[GGA-PBEsol] Y5Lu3Sb8 (R-3m): V/N = 28.0 Å3/atom
[LAK] Ca2CdO2I2 (C2/m): V/N = 25.1 Å3/atom
[PET-OMat-S (machine-learned potential)] Zr3TiSe8 (Cmmm): V/N = 26.0 Å3/atom
[SevenNet-0 (machine-learned potential)] CaTiF6 (Fm-3m): V/N = 18.1 Å3/atom [experimental value: CaTiF6 (R-3m): volume 16.99 Å³/atom (diffraction)]
[PET-OMat-S (machine-learned potential)] Zn2Sb2O7 (C2/m), +1.2% uniaxial strain along [001]: V/N = 15.1 Å3/atom
[SOGGA] Fe6Al2O (Fm-3m), ↑↑ spin arrangement: V/N = 10.6 Å3/atom
[GGA-PBEsol] NiPtTe10 (C2/m): V/N = 27.6 Å3/atom
[SevenNet-0 (machine-learned potential)] ScTiRu6B (P42/mmc): V/N = 14.4 Å3/atom
[GGA-PBEsol] PdCoNiAuIn6 (Pm), -3% biaxial strain in the (001) plane: V/N = 18.5 Å3/atom
[Stillinger-Weber (force field)] CdZn2Se3 (P3m1): V/N = 24.3 Å3/atom
[CHGNet 0.3.0 (machine-learned potential)] NiVF6 (R-3) (remark: not the ground state): V/N = 12.8 Å3/atom
[GGA-PBEsol] VNi3Se4 (P-42m), +2% (001) biaxial strain: V/N = 18.7 Å3/atom
[GGA-PBEsol] Ru5Cu2Ni (R-3m): V/N = 12.7 Å3/atom
[r²SCAN+rVV10] Si2C3 (R3m), at 4 gigapascals (remark: doubtful: the cell's symmetry or starting geometry may have kept it from a lower structure): V/N = 9.5 Å3/atom
[MS1] HfRhAgSn (F-43m): V/N = 17.6 Å3/atom
[r²SCAN] Co5Fe (Cmmm): V/N = 11.0 Å3/atom
[MACE-MPA-0 (machine-learned potential)] BaMn2Si2 (I4/mmm) (remark: doubtful: it relaxed to a cell whose proportions differ from the given one's by over 8%): V/N = 20.4 Å3/atom
[r²SCAN] cubic BaFeO3, [111] axis strained uniaxially by +2.4%: V/N = 12.4 Å3/atom [experimental value: unstrained BaFeO3 (R3m): volume 13.08 Å³/atom (293 K, diffraction)]
[MEAM (force field)] CoMn (P3m1), +1.2% (10-10) biaxial strain: V/N = 11.8 Å3/atom
[GGA-PBEsol] Mo4Co4SiGe3 (P-43m): V/N = 14.3 Å3/atom
[MS2] rosiaite-type PbSb2O6, at 2.5 gigapascals: V/N = 14.2 Å3/atom [experimental value: PbSb2O6 (P-31m) at ambient pressure: volume 14.54 Å³/atom (diffraction)]
[r²SCAN] Ta11W (Cmmm), +3% (001) biaxial strain: V/N = 18.3 Å3/atom
[rVV10] C7H10NO5P (P-1), at 2 gigapascals: V/N = 8.3 Å3/atom [experimental value: C7H10NO5P (P-1) at ambient pressure: volume 9.23 Å³/atom (100 K, diffraction)]
[GGA-PBEsol] Hf2Nb2WC5 (R3m), at 6 gigapascals: V/N = 11.1 Å3/atom